Computed values

Within PBE, ZrTa3Si4 [Pmm2] (remark: doubtful: it includes the strain energy of another functional's geometry) is found to have a formation energy from the elements of -0.30 eV per atom.

Within LDA, Ga3PAsSb [P3m1] is found to have a compression modulus of 69 GPa.

Within rev-vdW-DF2, trigonal Mo2S2TeSe [P3m1, no. 156] (+1% [11-20] uniaxial strain, lateral dimensions fixed) is found to have a strain energy E_s of 1.009 meV atom⁻¹ and a uniaxial stress (tension positive) of 1.779 GPa.

rhombohedral SnCuF6 [R-3, no. 148] (uniaxially strained by +1% along [0001]) was studied in PBEsol, where its calculated electronic band gap equals 0.00 eV.

Within PBEsol, BaSrNiAsO6 [F-43m] (+2% uniaxial strain along [001]) is found to have a V/N of 11.7 Å3/atom.

Within PBE, cubic Al16Mn7Zr6 [Fm-3m, no. 225] is found to have a magnetic moment of 0.60 μB/atom.

Within PBEsol, orthorhombic SnHf2SiO8 [Imm2, no. 44] is found to have an electron effective mass m* of 0.49 m₀.

tetragonal AlCo2Nb [P4/mmm, no. 123] was studied in r2SCAN, where its DOS within ~0.2 eV of E_F equals 0.346 states/eV per atom, its mean carrier speed at the Fermi energy equals 3.832 10⁵ m/s, its spin polarisation near the Fermi level equals 85.98 %, its isotropic shear modulus μ (Hill approximation) equals 98.05 GPa, its Hill-averaged Young's modulus equals 250.8 GPa and its single-crystal elastic constant C11 equals 333.7 GPa.

monoclinic VMnNP [Cc, no. 9] (under biaxial strain of -0.8% in the (001) plane) was studied in PBEsol, where its longest V bond length in the first coordination shell equals 2.103 Å and its strain component in the direction normal to (001) equals 0.752 %.

Within PBE, zabuyelite (Li2CO3) ((100)-plane biaxial strain: -2.25%, cell clamped out of plane) is found to have a strain energy E_s of 5.024 meV atom⁻¹ and an average in-plane stress (tensile positive) of -3.096 GPa.

monoclinic Ni3Pd2Co [C2, no. 5] (uniaxially strained by -1% along [001]) was studied in EAM (force field), where its strain energy E_s equals 0.497 meV atom⁻¹ and its uniaxial stress (tension positive) equals -1.281 GPa.

Within PBEsol, monoclinic InAl2YN4 [P2/m, no. 10] is found to have an electron effective mass m* of 0.31 m₀.

cubic K3Bi [Fm-3m] (+2% uniaxial strain along [110]) was studied in rev-vdW-DF2, where its lowest Γ-point phonon frequency excluding acoustic modes (imaginary reported as negative) equals 52.57 cm⁻¹.

rhombohedral ZnSnSe2 [R-3m, no. 166] was studied in PBE, where its DOS within ~0.2 eV of E_F equals 0.083 states/eV per atom, its isotropic shear modulus μ (Hill approximation) equals 23.40 GPa, its Hill-averaged Young's modulus equals 61.89 GPa, its single-crystal elastic constant C11 equals 84.69 GPa, its single-crystal elastic constant C12 equals 44.39 GPa and its single-crystal elastic constant C13 equals 42.94 GPa.

hexagonal AlNb3C2 [P63/mmc, no. 194] was studied in PBEsol+SOC, where its DOS within ~0.4 eV of E_F equals 0.302 states/eV per atom.

Within WC, tetragonal VBiLi2O6 [P4/m, no. 83] (remark: doubtful: it includes the strain energy of another functional's geometry) is found to have a formation energy from the elements of -1.55 eV per atom.

trigonal Zn2MgO3 [P3m1, no. 156] (pressurized to 8 GPa) was studied in PBE, where its electron effective mass m* equals 0.22 m₀.

rhombohedral GaInS2 [R3m, no. 160] was studied in LDA, where its harmonic average of the effective mass of holes over crystal directions equals 0.241 m₀.

Within revPBE, rutile TiO2 [P42/mnm] is found to have a V/N of 10.8 Å3/atom. As measured, it has a volume of 10.38 Å³/atom (diffraction).

Within GW (G₀W₀@PBE), wurtzite InP [P63mc, no. 186] is found to have a calculated electronic band gap of 1.14 eV. As measured, InP (P63mc) has a band gap of 1.42 eV (nanostructure, 300 K, photoluminescence).

Within r2SCAN, trigonal GeSi2 [P-3m1, no. 164] ((0001)-plane biaxial strain: +2%, cell clamped out of plane) (remark: without LO-TO splitting) is found to have a highest phonon wavenumber at q = 0 (without LO–TO splitting) of 486 cm⁻¹.

trigonal GeSn2C3 [P3m1, no. 156] was studied in PET-MAD-S 1.6 (machine-learned potential) (remark: doubtful: it includes the strain energy of another functional's geometry), where its formation energy from the elements equals 1.19 eV per atom.

orthorhombic MoW5N6 [Imm2, no. 44] ((001)-plane biaxial strain: +4.5%, cell clamped out of plane) was studied in r2SCAN, where its average nearest-neighbour interatomic distance equals 2.172 Å, its d_min(Mo–first shell) equals 2.330 Å and its longest Mo bond length in the first coordination shell equals 2.513 Å.

trigonal GeSi5C6 [P3m1, no. 156] (keeping the SnSi5C6 lattice) was studied in PET-OMAD-S+D3(BJ) (machine-learned potential), where its compression modulus equals 170 GPa.